DFT results

Q: What does HSE06 give for SrYFe2O5 (space group P4/mmm)?
A: The volume per atom is 12.4 Å^3/atom.

Q: What does MACE-MPA-0 (machine-learned potential) give for WCo5 (space group Cmmm, #65) (+1.2% (001) biaxial strain)?
A: The volume per atom is 11.5 Å^3/atom.

Q: What does Stillinger-Weber (force field) give for ZnCd4S4Se (space group P1, #1)?
A: The volume per atom is 24.4 Å^3/atom.

Q: What does r2SCAN give for Hf3FeIr2 (space group P4/mmm, #123) (-2.4% (001) biaxial strain)?
A: The volume per atom is 16.4 Å^3/atom.

Q: What does PBEsol give for Y2Nb3VGe4 (space group C222, #21)?
A: The volume per atom is 18.5 Å^3/atom.

Q: What does PBEsol give for Ga2Sn4BiAs (space group C2, #5)?
A: The volume per atom is 31.1 Å^3/atom.

Q: What does r²SCAN+D3(BJ) give for CH7N7O4 (space group Pc, #7) (+1.5% (001) biaxial strain)?
A: The volume per atom is 9.1 Å^3/atom.
Experiment gives unstrained CH7N7O4 (Pc) a volume of 9.59 Å³/atom (293 K, diffraction).

Q: What does PBEsol give for monoclinic AlNbO4 (ε_[010] = -0.75%, uniaxial)?
A: The volume per atom is 11.7 Å^3/atom.

Task: estimate the TPSS result for B4PAsSb2 (space group Amm2, #38) (at p = 1 GPa).
Answer: volume per atom 15.3 Å^3/atom

Task: estimate the r²SCAN+D3(BJ) result for CBr2Se4 (space group Pna2_1, #33).
Answer: volume per atom 27.0 Å^3/atom
When it is measured, the volume is 26.82 Å³/atom (diffraction).

Task: estimate the SevenNet-l3i5 (machine-learned potential) result for Ta3TiRh4Cu16 (space group P-43m, #215) (at p = 4 GPa).
Answer: volume per atom 12.6 Å^3/atom

Task: estimate the r2SCAN result for YZn2Ga (space group Cmcm, #63).
Answer: volume per atom 18.2 Å^3/atom

Task: estimate the rigid-ion Morse (force field) result for Ba3NiO4 (space group R-3c, #167) (ε_[0001] = -1%, uniaxial).
Answer: volume per atom 18.8 Å^3/atom

Q: What does r2SCAN give for Sr2Pd2Al (space group Fdd2, #43)?
A: The volume per atom is 24.7 Å^3/atom.
Measurements on it find a volume of 24.52 Å³/atom (293 K, diffraction).

Q: What does PET-OMAD-S (machine-learned potential) give for orthorhombic-I HfO2?
A: The volume per atom is 10.8 Å^3/atom.
In experiments on it, the volume is 11.04 Å³/atom (diffraction).

Task: estimate the PET-OMAD-S (machine-learned potential) result for Mg2Zn2CdSe4Te (space group Cm, #8) (Cm-type order, 47% pairs of dissimilar atoms).
Answer: volume per atom 26.2 Å^3/atom

Task: estimate the PBEsol result for LaIrFeB2 (space group I-4m2, #119).
Answer: volume per atom 14.4 Å^3/atom

Task: estimate the PBEsol result for PtFe6Ni7 (space group P4/mmm, #123) (at p = 3 GPa).
Answer: volume per atom 11.0 Å^3/atom

Task: estimate the PET-OMat-S+D3(BJ) (machine-learned potential) result for In3GaTeSe3 (space group R3m) (-2.4% uniaxial strain along [11-20]).
Answer: volume per atom 29.1 Å^3/atom

Q: What does PBEsol give for Fe2PtCo3Ir2 (space group Pmmm, #47)?
A: The volume per atom is 12.1 Å^3/atom.

Q: What does PET-OMat-S (machine-learned potential) give for RhNi3Cu3Al (space group R3m, #160)?
A: The volume per atom is 11.9 Å^3/atom.

Q: What does r2SCAN give for Mo2Si (space group P-62m, #189)?
A: The volume per atom is 14.6 Å^3/atom.

Q: What does PBEsol give for B2 IrAl (space group Pm-3m, #221) (ε_[001] = +1.5%, uniaxial)?
A: The volume per atom is 13.4 Å^3/atom.

Task: estimate the PBEsol result for rock-salt ScN (+0.5% (001) biaxial strain).
Answer: volume per atom 11.3 Å^3/atom
In the lab, unstrained ScN (Fm-3m) shows a volume of 10.94 Å³/atom (diffraction).

Task: estimate the LDA result for ZrTiN2H2 (space group P4mm).
Answer: volume per atom 10.0 Å^3/atom

Q: What does r2SCAN give for Ti5Pd2NiSi8 (space group Pm, #6) (+2% (001) biaxial strain)?
A: The volume per atom is 14.7 Å^3/atom.

Task: estimate the PBEsol result for FeB-type HfSi.
Answer: volume per atom 16.7 Å^3/atom
In experiments on it, the volume is 16.97 Å³/atom (diffraction).

Task: estimate the SevenNet-l3i5 (machine-learned potential) result for tetragonal CrB (space group I41/amd) (at 15 GPa).
Answer: volume per atom 8.0 Å^3/atom
Experiment gives CrB (Cmcm) at ambient pressure a volume of 8.50 Å³/atom (diffraction).

Task: estimate the MACE-MPA-0 (machine-learned potential) result for Cs2NaIrO6 (space group Fm-3m, #225).
Answer: volume per atom 17.4 Å^3/atom

Q: What does PBEsol give for Mg2AgGaTe3Se (space group Cm) (Cm order with 50% unlike pairs)?
A: The volume per atom is 30.0 Å^3/atom.

Task: estimate the r2SCAN result for BaSrZn6In (space group P3m1, #156).
Answer: volume per atom 22.1 Å^3/atom

Task: estimate the PBEsol result for MoP (space group P-6m2) (+2% biaxial strain in the (11-20) plane).
Answer: volume per atom 14.5 Å^3/atom
Measurements on unstrained MoP (P-6m2) find a volume of 14.35 Å³/atom (diffraction).